GaAl₃O₆ in #146, +1.5% uniaxial strain along [0001]
functional: PBEsol
unit-cell parameter a: 4.818 Å
c: 13.32 Å
theoretical density: 4.589 g/cc
avg. NN distance r_NN: 1.877 Å
minimum first-shell distance around O: 1.871 Å
distance from oxygen to the furthest atom in its first coordination sphere: 2.100 Å

Tl2BiSbTe4 in C2/m, +1.5% uniaxial strain along [100], other dimensions held
functional: PBE
calculated band gap: 0.32 eV

MgCdZnO₃ in #44
functional: GW (G₀W₀@PBE)
calculated band gap: 1.70 eV

zinc-blende ZnO, -0.8% uniaxial strain along [111]
functional: rigid-ion Morse (force field)
cell volume per atom: 11.6 Å3/atom
expt.: unstrained ZnO (P63mc): volume = 11.90 Å³/atom (298 K, diffraction)